{"compound": "Br3La3Si", "space_group": "I4_132, no. 214", "method": "r²SCAN+rVV10", "formation energy [eV per atom]": -1.71}
{"compound": "CaCdO2", "space_group": "Pnma, no. 62", "method": "r²SCAN", "formation energy [eV per atom]": -2.19}
{"compound": "Nb3Sb", "space_group": "Pm-3n, no. 223", "method": "r²SCAN", "formation energy [eV per atom]": -0.36}
{"compound": "Ca2ClCo2", "space_group": "P6_3/mmc, no. 194", "method": "r²SCAN", "formation energy [eV per atom]": -0.78}
{"compound": "BaO6SrWZn", "space_group": "I-4, no. 82", "system": "no spin", "method": "HSE", "formation energy [eV per atom]": -2.49}
{"compound": "orthorhombic perovskite AlErO3", "method": "r²SCAN", "formation energy [eV per atom]": -3.69}
{"compound": "B2ErIr3", "space_group": "P6/mmm, no. 191", "method": "r²SCAN", "formation energy [eV per atom]": -0.77}
{"compound": "diaspore (AlO(OH))", "space_group": "Pnma", "method": "r²SCAN", "formation energy [eV per atom]": -2.50, "measured": "formation enthalpy = -1000 kJ/mol (evaluated fit to measured solubilities and phase equilibria)"}
{"compound": "Cr3Rh7", "space_group": "C2/m", "method": "r²SCAN", "formation energy [eV per atom]": -0.09}
{"compound": "N8Ti7W", "space_group": "Fm-3m, no. 225", "method": "r²SCAN", "formation energy [eV per atom]": -1.71}
{"compound": "Al4KNa3Te6", "space_group": "C2/m, no. 12", "method": "r²SCAN+rVV10", "formation energy [eV per atom]": -0.81}
{"compound": "Al2Te3", "space_group": "Cc, no. 9", "method": "r²SCAN", "formation energy [eV per atom]": -0.55, "measured": "Al2Te3 (phase not stated): formation enthalpy = -78 kcal/mol (298 K, combustion microbomb calorimetry)"}
{"compound": "Ga4GeSb2Te", "space_group": "I-42m, no. 121", "method": "HSE06+D3", "formation energy [eV per atom]": -0.19}
{"compound": "Mg7O48SbTa16", "space_group": "Fmmm, no. 69", "method": "HSE", "formation energy [eV per atom]": -2.87}
{"compound": "La3OSi2", "space_group": "P-1, no. 2", "method": "r²SCAN+rVV10", "formation energy [eV per atom]": -1.54}
{"compound": "SrMg2Cd9", "space_group": "I41/amd", "method": "GGA-PBEsol", "formation energy [eV per atom]": -0.18}